Computed values

Calculations on NbReSi (Ima2) (lattice parameters ordered b > a > c) with r²SCAN yield a length of lattice vector a of 6.947 Å, a lattice constant b of 11.572 Å and a lattice parameter c of 6.703 Å. In the lab, it shows a = 6.925, b = 11.671, c = 6.693 Å (orthorhombic FeSiTi-type, 300 K, Ima2 setting, powder XRD, on the paper's own axes). With r²SCAN, we obtain for a P dopant on a C site (PC) in 3C-CSi (q = +1) an off-center displacement of P of 0.00 Å. Calculations on an O atom (of a hydroxyl; neighbours Ga at 1.89 Å (which has 4 O), In at 2.25 Å (6 O); H at 0.984 Å; 0.98 Å from the defect) at interstitial H (charge -1; as a hydroxyl; nearest metals Ga at 2.5 Å, In at 2.7 Å, In at 2.9 Å, In at 2.9 Å and Zn at 3.0 Å) in InGaZnO₄ in the amorphous state with HSE06 ΔSCF on r2SCAN geometries (remark: a learned potential made the glass; it may ionize in a larger cell; metals trap two of the electrons, and in HSE06 such forms are almost never as stable as charge +1; includes a lasting rearrangement of the glass; without the cell's charged background, about 0.2 eV higher per unit of positive charge) yield an O 1s binding energy relative to the average for oxygen in the defect-free film of 1.08 eV. Calculations on the aqueous conversion of [Ge(HO2)2(OH)2(H2O)] (trigonal bipyramidal, singlet, ligand bound by 2 O, protonated at O ×2) to [Ge(HO2)2(OH)2] (tetrahedral, singlet, ligand bound by 2 O, protonated at O ×2) (balanced by liquid water; ligand, in any protonation state: peroxide) with ωB97M-V/SMD//B3LYP-D4 with 12 explicit outer waters and a learned potential's vibrations (remark: not checked against measurements; unsure by about 10 kJ/mol) yield a Gibbs energy change under standard-state conditions at 25 °C of 11.0 kJ/mol. Calculations on Ti(N(CH3)2)2Cp adsorbed on Al-terminated γ-TiAl(110) with rev-vdW-DF2 yield a max. C-C bond length (adsorbate) of 1.42 Å. Calculations on a Ga atom (bonded to 4 O at 1.87 Å) in amorphous In-Ga-Zn oxide (In:Ga:Zn = 2:1:1) (defect-free, quenched sample 7) with r2SCAN with semicore states (remark: such values missed their lab check; a learned potential made the glass) yield a ⁷¹Ga NMR quadrupolar coupling parameter C_Q of 16.1 MHz. Calculations on CaBe2Ge2-type Pd₂Sb₂Sr (cell and coordinates from the r²SCAN meta-GGA) with r2SCAN + SOC + Boltzmann transport with a constant relaxation time (remark: the same calculation in r2SCAN missed its lab check on Hall coefficients for a constant mean free path; so anisotropic that a polycrystal's value can lie far from the mean) yield a normal Hall coefficient at 295 K (low field along a, negative for n-type conduction) of 4.38 ×10⁻¹⁰ m³/C, a low-field ordinary R_H (295 K, H ∥ c) of -1.57 ×10⁻¹⁰ m³/C and a direction-averaged ordinary low-field Hall coefficient R_H at 295 K (negative for electrons) of 2.40 ×10⁻¹⁰ m³/C. Calculations on a Zn atom (neighbours O at 1.89, 1.97, 2.07 and 2.10 Å; H at 1.76 Å; nearest metal In at 3.00 Å; 1.76 Å from the defect) at interstitial H (charge 0; as H on metal; nearest metals Zn at 1.8 Å, Zn at 1.8 Å, In at 2.9 Å, In at 3.0 Å and Zn at 3.2 Å) in indium zinc oxide (amorphous, 1 In per 1 Zn) with HSE06 on r2SCAN geometries (remark: a learned potential made the glass; the structure isn't a minimum in HSE06; this form is never the stable one in HSE06) yield a l = 0 component of the spin population in the atom's PAW augmentation sphere of -0.006 electrons, a p spin population ρ_p inside the atom's PAW sphere of 0.007 electrons and a n_d↑ − n_d↓ in the atom's PAW sphere of 0.063 electrons. Calculations on the removal of one surface atom as SiCl4(g) on Si(110), with one H on each top Si atom, after adsorbing 3.2 HCl per nm² (1.25 nm² cell) with HSE06//r2SCAN+rVV10 (remark: not checked against measurements; a rebuilt layer, which a real surface needn't reach; an upper bound) yield an energy of removal at the most favourable site found, using surface ligands where any are needed of 2.19 eV. Calculations on gaseous SnHMe2 (name: hydridodimethyltin) with r2SCAN-D4//ωB97X-D3(BJ) (remark: not checked against measurements) yield an ionisation energy (vertical) of 7.58 eV, an IE_ad of 6.77 eV, a vertical electron affinity of 0.87 eV, an adiabatic electron affinity (EA_a) of 1.57 eV and a first VDE of the corresponding monoanion of 1.92 eV. With LDA, we obtain for layered hexagonal ZnO doped with 33.3 cat% Be, held flat (zero stress, one Zn₃₂Be₁₆O₄₈ special quasirandom structure (SQS)) (remark: not checked against measurements) a unit-cell dimension a of 3.122 Å and a lattice constant c of 4.611 Å. With r2SCAN with HSE06 band edges, we obtain for a La dopant on a Si site (LaSi) in zinc-blende Ge₀.₅Si₀.₅ (F4̄3m) (chemical potentials referenced to the elemental phases) (remark: not converged with the cell's size; not checked against measurements) a defect formation energy E^f for a mid-gap Fermi level of 1.97 eV and a lowest-formation-energy charge state at midgap of 0.00 e. With rev-vdW-DF2, we obtain for Cu in place of one Sc atom 2.6 Å below the Sc-terminated ScSi(010) surface (axes c < a < b) (remark: this method missed its lab check on pure metals; reference state: run without spin, though it may be magnetic) a segregation energy ΔE_seg referenced to a like site 4.8 Å beneath the surface (negative values favour this site) of -0.01 eV. Calculations on the process C₃F₃(g) + e⁻ → CFCCF(g) + F⁺(g) + 2e⁻ (parent molecule: trifluoropropargyl radical) with CCSD(T)//ωB97X-D3(BJ) (remark: not checked against measurements; a ground state's spin is unsure) yield a 0 K thermochemical threshold energy of 21.89 eV. With r2SCAN+rVV10, we obtain for Y-doped ferroelectric HfO₂ (Pca21, 12.5% cation substitution, 3.12% of O sites vacant for charge compensation) with dopants filling adjacent (001) cation planes one after another (relaxed lattice, Hf₂₈Y₄O₆₂ simulation cell) (remark: not checked against measurements; a more distorted form of the stress-free polar phase is lower) a unit-cell dimension a of 5.233 Å, a b of 5.067 Å and a lattice constant c of 5.097 Å. Calculations on the gas-phase reaction NCCHO → NCCO + H with PBE0-D3(BJ) (remark: not checked against measurements) yield a reaction enthalpy at 298 K of 362.4 kJ/mol and an entropy change of the reaction at 298 K and 1 bar of 116 J/(mol K).